Calculated properties

[HSE06+D3] khatyrkite (CuAl2): cell length a = 5.898 Å, c = 4.819 Å [measured: a = 6.06 Å (C16)]
[r2SCAN] Li (space group Im-3m, no. 229): cell length a = 3.479 Å [measured: a = 3.46 Å]
[optB86b-vdW] Te-I: cell length a = 4.384 Å, c = 6.001 Å [measured: a = 4.457, c = 5.929 Å (selenium type, hexagonal)]
[r2SCAN] LaSbS2Br2 (space group P2_1/c, no. 14): cell length a = 8.799 Å, b lattice parameter = 9.330 Å, c = 17.833 Å, unit cell parameter beta = 103.91 degrees
[rev-vdW-DF2] orthorhombic Ni2Si: cell length a = 5.004 Å, b lattice parameter = 3.720 Å, c = 7.036 Å [measured: a = 7.061, b = 4.992, c = 3.741 Å (orthorhombic Co2Si-type, 300 K, Pbnm setting, powder x-ray diffraction, on the paper's own axes)]
[PBEsol] PrRu4P12 (space group Im-3, no. 204): cell length a = 8.026 Å [measured: a = 8.042 Å (filled skutterudite)]
[r2SCAN] L21 Pd2HfAl: cell length a = 6.379 Å [measured: a = 6.37 Å (L2_1, polycrystal, powder XRD Rietveld)]
[r2SCANh] Ba2ZnV2O8 (space group P21/c): cell length a = 7.931 Å, b lattice parameter = 16.173 Å, c = 6.140 Å, unit cell parameter beta = 90.44 degrees